Compound	Space group	Case	experiment	Functional	Remark	Result
AgCuCdSnSeS$_3$	P1, #1	-	-	HSE06	-	hole effective mass (harmonic mean over directions) 0.345 m₀; mixing energy relative to AgCuCdSnSe$_4$ and AgCuCdSnS$_4$ in the I$\bar{4}$ structure 2.598 meV per atom
CuIn$_4$P$_4$Se	R3m, #160	-	-	PBEsol	-	ΔE$_f$ -0.17 eV/atom
CdPtSn$_2$O$_6$	Cmmm, #65	+1.5% uniaxial strain along [001]	-	HSE06	doubtful	calculated electronic band gap 0.28 eV
In$_4$AsSb$_3$	Pmm2, #25	-	-	r2SCAN	-	ΔE$_f$ -0.27 eV/atom
Be2Zn3CdSe2Te4	C2	-1% uniaxial strain along [100]	-	PET-OMat-S (machine-learned potential)	-	lowest optical-branch frequency at the BZ center (negative for an imaginary mode) 42.05 cm^-1
HfMoGe	Pnma, #62	+1% uniaxial strain along [010]	-	SevenNet-l3i5 (machine-learned potential)	without LO-TO splitting	top zone-centre optical mode 269 cm^-1
pyrite titania	-	-	TiO2 (P42/mnm): volume 10.41 Å³/atom (diffraction)	r2SCAN	-	volume 9.6 Å3/atom
V6Mo3W	Amm2	-	-	r2SCAN	-	mean bond length at the Mo site for 8-fold coordination 2.637 Å
Ba$_2$GaAl	R3m, #160	+1.5% biaxial strain in the (0001) plane	-	r2SCAN	-	lowest optical-branch frequency at the BZ center (negative for an imaginary mode) 53.10 cm^-1
ScCuOS	P4/nmm, #129	at 5 GPa	-	r2SCAN	-	ε(0) 28.5
GaSF	R3m, #160	at 8 GPa	-	HSE06+D3	-	volume 16.6 Å3/atom
Pt$_2$AuZn$_3$	P4/mmm, #123	at 3 GPa	-	r2SCAN+D3(BJ)-ATM	-	volume 14.3 Å3/atom